Simulation summary

| Crystal | Space group | Case | Method | Remark | Result | observed |
|---|---|---|---|---|---|---|
| wolframite-type GaTaO$_4$ | P2/c, no. 13 | - | DD-r²SCANH | - | computed maximum gap around the Fermi energy 6.026 eV; computed occupied-unoccupied gap 6.026 eV | band gap = 4.61 eV (powder, diffuse reflectance) |
| anti-PbCl2-type Cs$_2$S(110) slab | - | 13.5 Å thick | PBEsol | - | specific surface energy 0.19 J/m^2 | - |
| In$_6$Ga$_4$As$_3$P$_5$Sb$_2$ | Cm, no. 8 | - | SevenNet-l3i5+D3(BJ) (machine-learned potential) | - | longitudinal sound velocity v$_l$ (polycrystalline) 4.179 km s⁻¹; transverse sound velocity v$_t$ of the polycrystalline aggregate 2.159 km s⁻¹; Debye temperature from elastic wave velocities 243.4 K | - |
| HfZrTaS$_6$ | P312, no. 149 | neutral Zr self-interstitial (Zr$_{i}$), pure-element reservoirs, 27-atom supercell | OFR2 | doubtful: it includes the strain energy of another functional's geometry | energy of formation -2.06 eV | - |